DFT results

| Formula | Symmetry | System | Theory | Average volume per atom [Å^3/atom] | experimental value |
|---|---|---|---|---|---|
| Ni3Au4 | I4/mmm | -1.2% uniaxial strain along [100] | PBEsol | 14.2 | - |
| Al1 Au2 B1 Se4 | I4̄ | - | vdW-DF2 | 24.6 | - |
| PtCu2Te6 | P-31m | - | r2SCAN | 24.3 | - |
| Al1 Cr4 Mn1 | F4̄3m | - | PET-OMat-S (machine-learned potential) | 12.4 | - |
| wurtzite ZnSe | P63mc | -1.5% uniaxial strain along [11-20] | PET-MAD-S 1.6 (machine-learned potential) | 22.6 | unstrained ZnSe (P63mc): volume 22.39 Å³/atom (diffraction) |
| BaLaFe2O5 | P4/mmm | no spin | PBEsol | 12.2 | - |
| Hf2IrAl5 | C2/m | - | HSE03 | 17.0 | - |
| Ge3 Se2 Sn1 Te2 | R3m | [11̄00] axis strained uniaxially by -2.25% | r2SCAN+rVV10 | 26.0 | - |